{"compound": "Zr2InAs", "space_group": "R3m", "method": "hybrid DFT (HSE06)", "lowest ω_opt(Γ) (< 0 if imaginary) [cm-1]": 79.85}
{"compound": "ordered LiTlS0.5Te1.5", "space_group": "C2, monoclinic", "system": "+1% equibiaxial strain in (001), other strain components zero", "method": "evGW@r2SCAN", "calculated minimum direct energy gap [eV]": 1.641}
{"compound": "Ra2SrBr6", "space_group": "P-62m, hexagonal", "method": "DFT-PBEsol", "directional harmonic mean hole mass ⟨1/m_h*⟩⁻¹ [m_0]": 0.805, "arithmetic mean of the Voigt and Reuss shear moduli [GPa]": 14.13, "Hill Young's modulus E_H [GPa]": 37.02, "elastic stiffness c11 [GPa]": 52.16, "elastic stiffness c12 [GPa]": 27.13}
{"compound": "ordered HgSn0.5Ge0.5Sb2", "space_group": "I-4, tetragonal", "method": "DFT-PBEsol", "density of states N(E) averaged over approximately E_F ± 0.2 eV [states/eV per atom]": 0.080}
{"compound": "ordered RbLiCdSe1.5S0.5", "space_group": "C2, monoclinic", "method": "rMS-RPBEl", "ΔE_f [eV atom⁻¹]": -1.03}
{"compound": "Ca2AlTaO6", "space_group": "Fm-3m, cubic", "method": "DFT-PBEsol", "remark": "doubtful", "directional harmonic mean hole mass ⟨1/m_h*⟩⁻¹ [m_0]": 1.115}
{"compound": "isokite (CaMgPO4F)", "system": "+2.25% [100]/[010] shear strain", "method": "DFT-PBEsol", "low-frequency dielectric constant": 11.4}
{"compound": "CdO", "space_group": "R3m, rhombohedral", "method": "DFT-PBEsol", "lowest ω_opt(Γ) (< 0 if imaginary) [cm-1]": 32.51}
{"compound": "Cu3Ir4Ge2", "space_group": "P-3m1, trigonal", "method": "DFT (r2SCAN)", "density of states N(E) averaged over approximately E_F ± 0.2 eV [states/eV per atom]": 0.498}
{"compound": "ordered BeSe0.25Te0.75", "space_group": "P-4m2, tetragonal", "system": "under 6 GPa pressure", "method": "GFN1-xTB (tight binding)", "remark": "without LO-TO splitting", "top zone-centre optical mode [cm-1]": 720}
{"compound": "ZrPt2SSe5", "space_group": "Cm", "method": "rVV10", "atomic volume [A^3/atom]": 22.9}
{"compound": "NbMoCN", "space_group": "R3m", "method": "PET-OMat-S (machine-learned potential)", "lowest ω_opt(Γ) (< 0 if imaginary) [cm-1]": 161.1}
{"compound": "ordered Sn0.25Ge0.75C2", "space_group": "P3m1, trigonal", "method": "DFT (r2SCAN)", "density of states N(E) averaged over approximately E_F ± 0.4 eV [states/eV per atom]": 0.050}
{"compound": "ordered In0.5Ga0.5As0.75Sb0.25", "space_group": "P3m1, trigonal", "system": "+1.6% uniaxial strain parallel to [1-100]", "method": "SG4", "calculated E_g [eV]": 0.00}
{"compound": "MgMnCo2", "space_group": "P4/mmm", "system": "-2.25% biaxial strain in the (001) plane", "method": "DFT-PBEsol", "lowest ω_opt(Γ) (< 0 if imaginary) [cm-1]": 197.4}
{"compound": "β-cristobalite-type GeO2", "space_group": "I-42d", "system": "+2% biaxial strain in the (001) plane", "method": "DFT-PBEsol", "atomic volume [A^3/atom]": 16.4, "lab value": "unstrained GeO2 (P42/mnm): volume 9.20 Å³/atom (diffraction)"}